Task: estimate the SevenNet-l3i5 (machine-learned potential) result for chalcopyrite LiInTe2 [I-42d].
Answer: atomic volume 34.1 Å^3/atom

Task: estimate the PET-OMAD-S+D3(BJ) (machine-learned potential) result for SnC3 [P-4m2].
Answer: atomic volume 10.0 Å^3/atom

Task: estimate the HSE06@PBE result for Ca2ZnN2 [I4/mmm] ([110] axis strained uniaxially by -1.2%).
Answer: calculated energy gap 1.80 eV
Experimentally, Ca2ZnN2 (I4/mmm) has an optical gap of 1.6 eV (roughly, an indirect gap, at 300 K, by diffuse reflectance, on a polycrystal).

Q: What does GGA-PBEsol give for InGa4Sb5 [R3m] (biaxially strained by -1% in the (0001) plane)?
A: The atomic volume is 29.3 Å^3/atom.

Task: estimate the r²SCAN result for cubic perovskite PbZrO3 (remark: doubtful: it includes the strain energy of another functional's geometry).
Answer: energy relative to the Amm2 phase 47.73 meV atom⁻¹

Q: What does r²SCAN give for MnCrC2 [Amm2] (remark: doubtful: it includes the strain energy of another functional's geometry)?
A: The E_f is 0.55 eV per atom.

Task: estimate the GGA-PBEsol result for In2Ga8As5Sb5 [Cm] (+1% biaxial strain in the (001) plane).
Answer: maximum distance from As to its first-shell neighbors 2.635 Å and lattice strain perpendicular to the (001) planes -0.997 %

Task: estimate the PET-MAD-S 1.6 (machine-learned potential) result for In2GaP2Bi [P3m1].
Answer: atomic volume 27.6 Å^3/atom

Q: What does GGA-PBE give for WMoO6 [P4/n] ([100] axis strained uniaxially by +2%)?
A: The calculated Eg (direct) is 0.466 eV.

Q: What does HSE06 give for Ta4VCr2N7 [C2/m]?
A: The calculated energy gap is 0.00 eV.

Q: What does GGA-PBE give for CaCuSe2 [P4/mmm]?
A: The atomic volume is 23.5 Å^3/atom.

Task: estimate the LDA result for In3GaAs4 [R3m] (biaxially strained by +1.6% in the (0001) plane).
Answer: E(ε) − E(0) 5.091 meV atom⁻¹ and mean in-plane stress σ∥ (positive = tensile) 1.933 GPa

Task: estimate the vdW-DF-C09 result for HfZrN2 [P-6m2].
Answer: atomic volume 11.7 Å^3/atom

Task: estimate the SevenNet-0 (machine-learned potential) result for ZrNb3O8 [P2/m].
Answer: bulk elastic modulus 203 GPa

Task: estimate the LDA result for NdGeSi [Imma] (-4.5% biaxial strain in (001), no Poisson relaxation) (remark: doubtful).
Answer: density of states within about 0.2 eV of the Fermi energy 3.876 states/eV per atom and spin polarization ratio near the Fermi energy 88.86 %

Task: estimate the WC result for fluorite CdF2 ([110] axis strained uniaxially by -4.5%).
Answer: me* 0.38 mₑ
In experiments on unstrained CdF2 (Fm-3m), the electron mass is 0.4 m_e.

Task: estimate the PBE+D3(BJ) result for GaB7N6P2 [Cm] (at p = 1.5 GPa).
Answer: calculated Eg (direct) 0.720 eV

Q: What does GGA-PBEsol give for BeMg3O4 [P3m1]?
A: The atomic volume is 10.7 Å^3/atom.

Q: What does GGA-PBEsol give for Ni4AgAuSn2 [P4/mmm]?
A: The calculated energy gap is 0.00 eV.

Task: estimate the SevenNet-0 (machine-learned potential) result for In3Ga2N2As3 [R3m].
Answer: E_f 0.06 eV per atom

Q: What does GGA-PBE give for CaMnN2 [P63/mmc] (+0.5% biaxial strain in the (11-20) plane)?
A: The lattice parameter along the a axis is 3.091 Å, the unit-cell parameter c is 10.68 Å, the calculated density is 4.642 g/cc, the mean nearest-neighbour distance is 2.149 Å, the shortest Mn–neighbor distance in the first coordination shell is 2.062 Å and the maximum distance from Mn to its first-shell neighbors is 2.071 Å.

Q: What does PET-OMAD-S (machine-learned potential) give for GaTaC2 [P3m1]?
A: The E_f is 0.37 eV per atom.

Q: What does GGA-PBE give for V4Si3Sb5 [P-4m2]?
A: The E_f is -0.13 eV per atom.

Q: What does rSCAN give for epsilon-Ti2N [P42/mnm] (-2.4% biaxial strain in the (001) plane, other dimensions held)?
A: The density of states within about 0.2 eV of the Fermi energy is 0.443 states/eV per atom.

Q: What does PET-OMAD-S (machine-learned potential) give for TaNbP2 [Pmm2]?
A: The atomic volume is 15.5 Å^3/atom.

Q: What does HSE06 give for K2HgO2 [I4/mmm]?
A: The calculated energy gap is 3.54 eV.

Task: estimate the HSE06@PBE result for matlockite PbFCl (-4.5% [001] uniaxial strain, lateral dimensions fixed).
Answer: calculated energy gap 4.47 eV
As measured, unstrained PbFCl (P4/nmm) has an optical gap of 4.59 eV (single crystal, transmission edge).

Task: estimate the GGA-PBEsol result for SnSi2O6 [C2/c] (+1% biaxial strain in (100), no Poisson relaxation).
Answer: lowest q = 0 optical phonon frequency ν_opt (minus sign if imaginary) 119.5 cm^-1, one-third of the trace of the high-frequency dielectric tensor 3.096 and zero-frequency electronic refractive index (directional average) 1.760

Task: estimate the LDA result for hexagonal BN (at p = 3 GPa).
Answer: atomic volume 8.1 Å^3/atom
Measurements on BN (P63/mmc) at ambient pressure find a volume of 9.04 Å³/atom (diffraction).

Task: estimate the BLYP result for BaTiO3 [Pm-3m] (in the BaTaO3 lattice).
Answer: calculated Eg (direct) 1.703 eV
In experiments on unstrained BaTiO3 (Pm-3m), the band gap is 3.41 eV (thermal gap from high-temperature equilibrium conductivity (above 600 C), conductivity minimum vs PO2).

Q: What does GGA-PBE give for rutile-type ZrO2 (remark: doubtful: it includes the strain energy of another functional's geometry)?
A: The E_f is -3.37 eV per atom.
When ZrO2 (monoclinic, P21/c) is measured, the formation enthalpy is -1100.6 kJ/mol (298 K).

Task: estimate the GGA-PBE result for Li9Ge4 [P63/mmc] (remark: without LO-TO splitting).
Answer: highest Γ-point phonon frequency 421 cm^-1